Simulation summary

8H-SiC, uniaxially strained by +1.6% along [1-100], zero transverse strain; GFN1-xTB (tight binding); directionally averaged hole effective mass (harmonic mean): 0.852 m₀; vs experiment: unstrained SiC (alpha, wurtzite, P63mc): hole mass 1 m_e (300 K)
Au₃Rb₃Sb₂ (space group R-3m), uniaxially strained by -2.25% along [0001], zero transverse strain; HSE06@PBE; calculated minimum direct band gap: 1.616 eV
HfZrS2Se2, sheet, +1% biaxial strain in its plane; HSE03; IP: 6.31 eV
GaPSe₄ (space group I-4), -3.6% (001) biaxial strain; DFT (PBE); mean atomic volume: 26.9 A^3/atom
hcp Ru (space group P63/mmc), +2.25% biaxial strain in the (0001) plane; EAM (force field); E_strain: 11.84 meV per atom; mean in-plane stress (negative in compression): 7.584 GPa
InV₂C (space group P6₃/mmc), +3% (0001) biaxial strain; DFT (r2SCAN); average DOS within approximately ±0.2 eV of the Fermi level: 0.728 states/eV per atom; E_strain: 16.83 meV per atom; mean in-plane stress (negative in compression): 5.699 GPa
Al₂Cu₃Ag₃ (space group R-3m); DFT (PBE) (remark: doubtful: it includes the strain energy of another functional's geometry); formation energy per atom: -0.04 eV/atom
SnGaAg (space group I4mm), (001) in-plane biaxial strain of +2%, no out-of-plane cell relaxation; MACE-MPA-0 (machine-learned potential); E_strain: 5.746 meV per atom; mean in-plane stress (negative in compression): 2.034 GPa
CaF2-type CoSi₂, -1.2% (001) biaxial strain; CHGNet 0.3.0 (machine-learned potential); E_strain: 0.783 meV per atom; mean in-plane stress (negative in compression): -1.241 GPa
wurtzite InAs (space group P6₃mc), -1% (0001) biaxial strain; hybrid DFT (HSE06); calculated band gap: 0.27 eV; vs experiment: InAs (wurtzite, P63mc): band gap 0.44 eV (nanostructure, 300 K, polarized photocurrent spectroscopy)
ZrTi₅CrN₇ (space group I4mm), +1.2% [001]/[100] shear strain; MACE-MPA-0 (machine-learned potential); E_strain: 0.414 meV per atom; σ_shear: 1.110 GPa
VSiC₂ (space group P3m1); PET-OMat-S (machine-learned potential); C44: 39.06 GPa; polycrystalline Poisson's ratio ν (Hill average): 0.331; isotropic aggregate VP: 8.738 km/s; transverse acoustic velocity vT in polycrystalline form: 4.389 km/s; θD from the mean sound velocity: 657.5 K
GaRu₂EuAs (space group I4mm); MACE-MPA-0 (machine-learned potential); formation energy per atom: -0.56 eV/atom
ordered TlCl₀.₅I₀.₅, isolated sheet; HSE06@PBE (remark: doubtful); CBM depth below vacuum: 2.68 eV
PbO, isolated sheet, in-plane uniaxial ε = -1.5%, ⊥ shortest lattice translation; DFT (PBE); IP: 4.52 eV
ordered Si₀.₅Ge₀.₅ (space group Pmna), (001) in-plane biaxial strain of -3%, no out-of-plane cell relaxation; GFN1-xTB (tight binding) (remark: without LO-TO splitting); highest-frequency Γ mode without LO–TO splitting: 487 1/cm; vs experiment: Si0.5Ge0.5 (diamond-type random alloy, Fd-3m): highest zone-centre phonon 490 cm⁻¹ (film, 300 K, Raman scattering)
HgW₆SiSe₆ (space group P-6); GFN1-xTB (tight binding); mean atomic volume: 19.9 A^3/atom
ordered Si₀.₅Ge₀.₅O₂ (space group P2₁/c), (001) in-plane biaxial strain of +2.25%, no out-of-plane cell relaxation; DFT (PBEsol); me*: 0.32 m₀
Ge₅Si₇ (space group Cm); hybrid DFT (HSE06); calculated band gap: 1.09 eV
alpha-MnTe (space group P63/mmc); PBE+rVV10L; average vF: 2.869 10⁵ m/s; largest local spin magnetic moment μ_spin: 3.941 μ_B; vs experiment: ordered moment 5 μB (NiAs type, for Mn)
ordered GaSbSe₀.₅Te₂.₅ (space group Pm); PBE+D3(BJ); formation energy per atom: -0.17 eV/atom
cubic CsPbBr3 (space group Pm-3m); DFT (PBEsol); me*: 0.17 m₀
LaTaO4 (space group P2/c), +1% uniaxial strain along [001]; PET-OMat-S (machine-learned potential); lowest ω_opt(Γ) (< 0 if imaginary): 97.36 1/cm
Ga₃P₂As (space group P3m1), uniaxially strained by +2.25% along [0001], zero transverse strain; PET-OMat-S (machine-learned potential); lowest ω_opt(Γ) (< 0 if imaginary): 62.09 1/cm
VTaS₅ (space group P2/m), under 6 GPa; DFT (PBEsol); average DOS within approximately ±0.4 eV of the Fermi level: 0.466 states/eV per atom
Al₂Nb₃Ti₃C₄ (space group P3m1), uniaxially strained by +1% along [11-20]; DFT (PBEsol); mean atomic volume: 12.8 A^3/atom
CuLa₂S₄ (space group I4/mmm); DFT (PBEsol); unit-cell parameter a: 4.391 Å; lattice constant c: 15.22 Å; density: 5.314 g/cm^3; average nearest-neighbor distance ⟨dNN⟩: 2.529 Å
GdCl3 (space group P63/m); DFT (PBEsol); mean atomic volume: 23.5 A^3/atom; vs experiment: volume 24.09 Å³/atom (diffraction)
rhombohedral TaBiBa₂O₆, -1% (0001) biaxial strain; DFT-LDA; calculated minimum direct band gap: 2.520 eV; vs experiment: TaBiBa2O6 (R-3): band gap 3.2 eV (film, 40 nm, optical absorption)
SrGeN₂ (space group P4/nmm); DFT (r2SCAN) (remark: doubtful); average DOS within approximately ±0.2 eV of the Fermi level: 0.117 states/eV per atom
SnNiS₃ (space group R3m); rev-vdW-DF2; formation energy per atom: -0.39 eV/atom
Al₃BiO₆ (space group R3); MACE-MPA-0 (machine-learned potential); isotropic shear modulus μ (Hill approximation): 83.53 GPa; Young's modulus (Voigt–Reuss–Hill average): 215.5 GPa; C11: 320.0 GPa; C12: 132.9 GPa; C13: 84.99 GPa; C33: 298.9 GPa